We ran PET-OMat-S (machine-learned potential) on Hf2Ti7 (space group Amm2) (+3% uniaxial strain along [100]) and found that its atomic volume is 18.7 Å^3/atom.
When K6ZnS4 (space group P63mc) (ε_[11-20] = -0.75%, uniaxial) is calculated with HSE06@PBE, the calculated lowest direct band-gap energy E_dir is 3.069 eV.
We ran GGA-PBEsol on FeSbI (space group Pmn21) (remark: doubtful: the gap is so narrow that the bands may be inverted) and found that its average electron effective mass is 1.23 m0.
We ran HSEsol on a freestanding sheet of ruthenium tribromide and found that its largest single-site spin moment (m_max) is 0.802 μ_B.
We ran optB88-vdW on InBP2 (space group P3m1) and found that its DOS within ~0.4 eV of EF is 0.096 states/eV per atom.
Measurements on Al0.5Ga0.5N (alloy, P63mc) find an electronic permittivity of 4.4 (film, in the basal plane, infrared ellipsometry). We ran GGA-PBE on ordered Al0.5Ga0.5N (space group P3m1) and found that its lowest zone-centre optic mode frequency (negative when imaginary) is 116.7 cm^-1, its relative permittivity εr (electronic contribution, averaged over directions) is 5.176, its orientationally averaged refractive index in the long-wavelength limit is 2.275 and its birefringence (ne − no) is 0.038.
Measurements on unstrained Sr2CuO3 (Immm) find a volume of 14.54 Å³/atom (diffraction). When distrontium copper trioxide (space group Immm) (ε_[010] = +0.75%, uniaxial) is calculated with SevenNet-0 (machine-learned potential), the atomic volume is 15.0 Å^3/atom.
We ran SCAN on PtCu3As2 (space group P-4m2) (remark: doubtful: it includes the strain energy of another functional's geometry) and found that its formation energy per atom is -0.10 eV/atom.
When ordered Mg0.5Zn0.5Te (space group R3m) (ε_[11-20] = -0.5%, uniaxial) is calculated with GGA-PBEsol, the calculated bandgap is 1.29 eV.
Experiment gives Co3Sn2S2 (rhombohedral shandite, R-3m) an ordered moment of 0.33 μB (single crystal, for Co, 10 K, SQUID hysteresis loop). We ran r²SCAN on Co3Sn2S2 (space group R-3m) (spins ferromagnetic) and found that its DOS within ~0.4 eV of EF is 0.348 states/eV per atom, its spin polarisation of the electronic states near the Fermi level is 59.87 % and its largest single-site spin moment (m_max) is 0.426 μ_B.
When Cu2CdSnO4 (space group P4mm) is calculated with r²SCAN+rVV10, the DOS within ~0.2 eV of EF is 0.276 states/eV per atom and the spin polarisation of the electronic states near the Fermi level is -21.77 %.
We ran PW91 on ScF3 (space group Pm-3m) (remark: doubtful) and found that its hole eff. mass (directional harmonic avg.) is 3.489 m0.
When ordered In0.5Ga0.5Se (space group R3m) is calculated with DFT-LDA, the atomic volume is 25.8 Å^3/atom.
We ran r²SCAN on Co3PdMn2 (space group P3m1) (remark: doubtful: it includes the strain energy of another functional's geometry) and found that its formation energy per atom is 0.24 eV/atom.
We ran HSE on CdVO3 (space group P4mm) (using the PbVO3 cell parameters) and found that its largest single-site spin moment (m_max) is 0.702 μ_B.
We ran PET-OMAD-S+D3(BJ) (machine-learned potential) on InSc3O6 (space group R3) ((0001) plane strained biaxially by +1%) and found that its E(ε) − E(0) is 2.511 meV/atom and its mean in-plane stress (negative in compression) is 3.543 GPa.
We ran PET-MAD-S 1.6 (machine-learned potential) on TiRuO3 (space group R3c) (at 2.5 GPa) (remark: doubtful: it relaxed to a cell whose proportions differ from the given one's by over 8%) and found that its atomic volume is 10.2 Å^3/atom.
When rock-salt YS (space group Fm-3m) is calculated with TPSS, the DOS within ~0.2 eV of EF is 0.450 states/eV per atom and the mean magnitude of the group velocity on the Fermi surface is 8.790 10⁵ m/s.
When PtNi3Ge4 (space group Pm) is calculated with GGA-PBEsol (remark: doubtful: it includes the strain energy of another functional's geometry), the formation energy per atom is -0.40 eV/atom.
We ran PET-OMat-S (machine-learned potential) on Si6CGe5 (space group P3m1) ((0001) plane strained biaxially by -0.8%) and found that its atomic volume is 19.7 Å^3/atom.
We ran PET-OMat-S (machine-learned potential) on NbSiC2 (space group P3m1) and found that its lowest zone-centre optic mode frequency (negative when imaginary) is 24.29 cm^-1.
When a sheet of CdCl2 is calculated with WC, the average in-plane Young's modulus Y2D is 27.50 N/m.
When HfZr2SiO8 (space group C2/m) (ε_[100] = -2%, uniaxial) is calculated with GGA-PBEsol, the hole eff. mass (directional harmonic avg.) is 2.651 m0, the E(ε) − E(0) is 2.144 meV/atom and the uniaxial normal stress (compression negative) is -2.825 GPa.
In the lab, GaSe (phase not stated) shows a formation enthalpy of -38 kcal/mol, or -0.824 eV/atom (298 K). We ran DFT-LDA on β-GaSe (space group P63/mmc) and found that its formation energy per atom is -0.57 eV/atom.